DFT results

At the r²SCAN+U level, Ni3OF5 [P2/m, monoclinic] shows a calculated band gap of 0.95 eV. At the HSE06 hybrid DFT level, palladium disulfide (PdS2) [Pnnm, orthorhombic] shows a calculated band gap of 0.00 eV. As measured, PdS2 (Pbca) has a band gap of 0.8 eV (powder, upper end of quoted experimental range 0.7-0.8 eV). According to GW (G₀W₀@r²SCAN), ZnGaAlO4 [Imma] has a calculated band gap of 5.97 eV. At the r2SCAN meta-GGA level, Sr4Zn [I4/m, tetragonal] shows a calculated band gap of 0.00 eV. At the HSE06 hybrid DFT level, C30H22Co2N4O10 [P-1, triclinic] shows a calculated band gap of 3.23 eV. According to HSE06 hybrid DFT, ThCF [C2/m, monoclinic] has a calculated band gap of 0.00 eV. At the HSE06 hybrid DFT level, K6Br5F [C2/m] shows a calculated band gap of 5.59 eV. At the HSE06 hybrid DFT level, RbSr2SbO5 [Immm] shows a calculated band gap of 4.25 eV.